With DSH, we obtain for Sb_Se in wurtzite magnesium selenide (P6_3mc) (1 in 24) (remark: doubtful) a theoretical largest Eg near the Fermi energy of 1.992 eV. In experiments on undoped MgSe (zinc blende, F-43m), the band gap is 4.05 eV (300 K).
Calculations on skippenite (Bi2Se2Te) (R-3m) with SCAN0 yield a theoretical largest Eg near the Fermi energy of 1.742 eV and a theoretical electronic gap between occupied and empty levels of 1.742 eV. When Bi2Se2Te (alloy, R-3m) is measured, the band gap is 0.25 eV (ARPES at 10-80 K).
With AM05, we obtain for Ba6PtS5 (C2/m) a theoretical largest Eg near the Fermi energy of 2.578 eV and a theoretical electronic gap between occupied and empty levels of 2.578 eV.
Calculations on Se_O (site 1 of 4) in CaGa4O7 (C2/c) (1 in 14) with r2SCAN+D3(BJ)-ATM yield a theoretical largest Eg near the Fermi energy of 1.861 eV and a theoretical electronic gap between occupied and empty levels of 1.861 eV.
With r²SCAN, we obtain for P2WO8 (P-1) a theoretical largest Eg near the Fermi energy of 2.541 eV and a theoretical electronic gap between occupied and empty levels of 2.541 eV.
Calculations on Zn substituting for Cd in TlCdZrF7 (Cmcm) (1 in 4) with r²SCAN yield a theoretical largest Eg near the Fermi energy of 5.467 eV and a theoretical electronic gap between occupied and empty levels of 5.467 eV.
With HSE, we obtain for ordered PbSnSe0.75Te1.25 (Cm) a theoretical largest Eg near the Fermi energy of 0.589 eV and a theoretical electronic gap between occupied and empty levels of 0.589 eV.
Calculations on S_At (site 3 of 3) in TaAt4 (C2/m) (1 in 24) with HSE06+D3(BJ) yield a theoretical largest Eg near the Fermi energy of 0.643 eV and a theoretical electronic gap between occupied and empty levels of 0.000 eV.
With r²SCAN, we obtain for β-K2SO4-type dibarium silicate a theoretical largest Eg near the Fermi energy of 5.409 eV and a theoretical electronic gap between occupied and empty levels of 5.409 eV.
Calculations on neutral V_Si in a sheet of AlPSiS (48-atom cell) with GAM yield a theoretical largest Eg near the Fermi energy of 1.515 eV and a theoretical electronic gap between occupied and empty levels of 0.298 eV.
With HSE, we obtain for Se substituting for Br (site 1 of 2) in Tl2ReBr6 (C2/m) (1 in 24) (remark: not the ground state; doubtful) a theoretical largest Eg near the Fermi energy of 1.130 eV.
Calculations on chalcopyrite magnesium silicon diphosphide with DD-r2SCANH yield a theoretical largest Eg near the Fermi energy of 2.236 eV and a theoretical electronic gap between occupied and empty levels of 2.236 eV. Measurements on it find a band gap of 2.03 eV (chalcopyrite).
With rev-vdW-DF2, we obtain for Zr2TiGeO8 (Imm2) a theoretical largest Eg near the Fermi energy of 2.060 eV and a theoretical electronic gap between occupied and empty levels of 2.060 eV.
Calculations on As_O in AgNCO (P2_1/m) (1 in 8) with GW (G0W0 from r2SCAN) yield a theoretical largest Eg near the Fermi energy of 0.985 eV and a theoretical electronic gap between occupied and empty levels of 0.948 eV.
With DD-RSH-CAM, we obtain for neutral V_S (site 4 of 7) in Cd3Zn4S7 (Cm) (28-atom cell) a theoretical largest Eg near the Fermi energy of 2.851 eV and a theoretical electronic gap between occupied and empty levels of 2.851 eV.
Calculations on Cd_In in ordered In0.25Ga0.5Al0.25As (Pmm2) (1 in 4) with HSE yield a theoretical largest Eg near the Fermi energy of 0.817 eV and a theoretical electronic gap between occupied and empty levels of 0.000 eV.